* ZnPd₉Nb₂ (space group P4/mmm, tetragonal), neutral Oᵢ, supercell size: 24 atoms: optPBE-vdW (remark: doubtful: the average over energy may be far from the value at the Fermi level itself, and can even change the other way) N(E) within ~0.4 eV of EF 0.416 states/eV per atom
* PbLa₂I₂ (space group P-3m1, trigonal), nanosheet, 1-layer-thick film: rVV10 (remark: doubtful: the gap is so narrow that the bands may be inverted) orientationally averaged effective hole mass (harmonic average) 0.506 m₀
* Y8InSe4 (space group I4/m), (101) surface, 11.3 Å film: HISS calculated electronic band gap 0.0 eV
* Ag₂TeI₆ (space group P-31m, trigonal): PET-OMat-S+D3(BJ) (machine-learned potential) frequency of the lowest Γ-point optical mode (negative values denote imaginary frequencies) 13.54 cm^-1
* NbRb₂SeCl₅ (space group I4mm, tetragonal), W_Nb, 1 of 4 replaced: HSE calculated energy gap between occupied and unoccupied states 1.853 eV, total spin moment per cell 1 μ_B, maximum local spin moment 0.905 μ_B
* CuI3 (space group P-1), neutral I vacancy (site 2 of 3), 32-atom cell, Cu-rich: LDA (remark: doubtful: it includes the strain energy of another functional's geometry) E_form 0.6 eV
* Ti₂Zr₂Se₅Te₃ (space group P1, triclinic), As_Te (site 2 of 3), 1 of 9 replaced: PET-OMAD-S (machine-learned potential) (remark: doubtful: it includes the strain energy of another functional's geometry) substitutional energy 0.9 eV
* SrMgZn2Ge2, (11-20) film, about 9 Å thick (on the ordered crystal's own axes), with In for the outermost Zn: MS1 work function φ 3.9 eV
* CuMg₄O₅ (space group I4/mmm, tetragonal), Au_Cu, 1 of 5 replaced: r²SCAN length of lattice vector a 3.004 Å, c-axis lattice parameter 21.06 Å, mean dopant–neighbour distance over the 6 closest atoms 2.308 Å, atomic volume change ΔΩ/Ω0 2.240 %
* (1 0 1) ZnCuBa₄ surface (space group P4/mmm, tetragonal), t_film = 11.5 Å: optB86b-vdW work function φ 2.6 eV
* Th2NAsO (space group P3m1), P substituting for N, 1 in 6: HSE calculated widest band gap in the vicinity of the Fermi level 1.712 eV, calculated energy gap between occupied and unoccupied states 1.712 eV
* AuRbI₄O₁₂ (space group C2, monoclinic), neutral Au_I (site 1 of 2), supercell size: 36 atoms: LDA (remark: doubtful) calculated widest band gap in the vicinity of the Fermi level 0.898 eV [experiment: undoped AuRbI4O12 (C2): band gap = 2.5 eV]
* MoTa₄S₃Se₇ (space group Cm, monoclinic), N_S (site 1 of 3), 1 of 9 replaced: rVV10 (remark: doubtful: the cell isn't fully relaxed) substitutional energy 1.6 eV
* (1 1 0) ZnAu₂Y₃ surface (space group P4/mmm, tetragonal), t_film = 7.5 Å: r2SCAN+SOC work function φ 3.4 eV
* (3 1 1) L12 Pt₃V surface, t_film = 5.8 Å: GGA-PBEsol N(E) within ~0.2 eV of EF 1.137 states/eV per atom, spin polarisation of the electronic states near the Fermi level 21.00 %, maximum local spin moment 1.013 μ_B
* (0 0 1) AlV₄Se₈ surface (space group F-43m, cubic), t_film = 10.1 Å: PBEsol+DMFT largest persistent d-electron local moment in the paramagnet 1.757 μ_B, instantaneous d-shell moment (maximum over sites) 2.326 μ_B
* Y3CuGa2Al3 (space group P31m), neutral Y-on-Ga antisite, 27-atom cell, from the pure elements: HSE (remark: doubtful: it includes the strain energy of another functional's geometry) E_form 4.0 eV
* InSbSeTe₂, neutral v_Se in a sheet, supercell size: 35 atoms: r²SCAN (remark: doubtful) valence band maximum below the vacuum level 5.3 eV
* GaCa₃O (space group Pm-3m, cubic): LDA N(E) within ~0.4 eV of EF 0.578 states/eV per atom
* BiCdBaF, slab cut parallel to the (100) plane, roughly 9 angstroms thick, using the ordered phase's crystallographic axes: AM05 calculated lowest direct band-gap energy E_dir 0.682 eV
* CoIr₃ (space group C2/m, monoclinic), Au_Ir (next to 3 Co and 9 Ir), 1 of 27 replaced: r²SCAN N(E) within ~0.4 eV of EF 0.959 states/eV per atom, spin polarisation of the electronic states near the Fermi level -16.35 %, total spin moment per cell 16.86 μ_B, maximum local spin moment 1.931 μ_B
* (1 1 0) MoV₉ surface (space group C2/m, monoclinic), t_film = 8.0 Å: r2SCAN-L N(E) within ~0.2 eV of EF 1.480 states/eV per atom
* Au3CuIn (space group P21/c): GGA-PBEsol (remark: without LO-TO splitting) highest Γ-point phonon frequency 188 cm^-1
* MoPt2Se5Te (space group Cm): rev-vdW-DF2 atomic volume 23 A^3/atom
* Pt₆Cr₂B, slab cut parallel to the (111) plane, film thickness ~14 Å, plane indexed on the ordered lattice, V replacing the outermost Cr atoms: PBEsol+DMFT largest persistent d-electron local moment in the paramagnet 4.169 μ_B, instantaneous d-shell moment (maximum over sites) 4.282 μ_B
* SnCd₂Br₆ (space group C2/m, monoclinic), neutral v_Br (next to 1 Cd and 2 Sn), 36-atom supercell, elemental reference states: LDA (remark: doubtful: it includes the strain energy of another functional's geometry) E_form 3.2 eV
* Ti4NbAl11 (space group P4mm), Zr substituting for Nb, 1 in 4: r2SCAN+D3(BJ) N(E) within ~0.4 eV of EF 0.397 states/eV per atom
* IrTaSr (space group P4/nmm, tetragonal): r²SCAN N(E) within ~0.4 eV of EF 0.724 states/eV per atom
* Cs2PbF2Cl2 (space group I4/mmm), (100) surface, 7.3 Å film: N12-SX EA 1.2 eV
* PdHf₆As₂ (space group P31m, trigonal): PBEsol+DMFT largest persistent d-electron local moment in the paramagnet 0.000 μ_B, instantaneous d-shell moment (maximum over sites) 0.898 μ_B
* Mg2Pb3S3Se2 (space group R-3m), (11-20) surface, 4.0 Å film: HSE E_surf 0.2 J/m^2
* (0001) Au₃Pd₃Sc surface (space group R-3, rhombohedral), t_film = 9.3 Å: LDA (remark: doubtful: it includes the strain energy of another functional's geometry) E_surf 1.6 J/m^2